Q: What does DFT (r2SCAN) give for NbPdSi (space group Imma, no. 74)?
A: The DOS within ~0.2 eV of E_F is 0.546 states/eV per atom.

Task: estimate the PBEsol+DMFT result for Mg7CuO8 (space group R-3m, no. 166).
Answer: maximum long-time d-shell magnetic moment in the paramagnetic phase 0.927 μB and largest equal-time local magnetic moment of any d shell 0.963 μB

Q: What does r2SCAN+D4 give for Li6UO6 (hexalithium uranate) (space group R-3m, no. 166) (biaxial ε_∥ = +2%, (0001) plane)?
A: The softest optical mode frequency at q = 0 (negative if unstable) is 60.93 1/cm, the mean clamped-ion dielectric constant is 3.033, the directionally averaged long-wavelength refractive index is 1.742 and the birefringence (n_e − n_o) is -0.077.

Q: What does LAK give for Ga2InPAs2 (space group P3m1, no. 156) (biaxial ε_∥ = +3%, (0001) plane)?
A: The theoretical band gap is 0.79 eV.

Task: estimate the hybrid DFT (HSE06) result for CdZn7O8 (space group P3m1, no. 156).
Answer: lattice parameter along the a axis 3.291 Å, c lattice constant 21.40 Å, theoretical density 5.775 g/cm3, average nearest-neighbor distance 1.993 Å, shortest bond length from Zn to its first coordination sphere 1.971 Å and longest center-to-vertex distance in the Zn coordination polyhedron 1.999 Å

Task: estimate the r2SCAN+SOC result for Rh4Zn3P (space group I4/mmm).
Answer: DOS within ~0.2 eV of E_F 0.239 states/eV per atom

Task: estimate the DFT (r2SCAN) result for Cs2MnBr4 (cesium tetrabromomanganate(II)) (space group I4/mmm, no. 139) (at the lattice parameters of Cs2MnCl4).
Answer: second-order elastic constant C11 67.15 GPa, second-order elastic constant C12 25.90 GPa, second-order elastic constant C13 24.35 GPa, second-order elastic constant C33 72.97 GPa, second-order elastic constant C44 -5.21 GPa and largest local magnetic moment (spin contribution) 4.549 μB

Task: estimate the r2SCAN+D4 result for C10H6O6 (space group C2/c, no. 15) (pressurized to 1.5 GPa).
Answer: volume per atom 9.0 Å^3/atom
Measurements on C10H6O6 (C2/c) at ambient pressure find a volume of 10.47 Å³/atom (296 K, diffraction).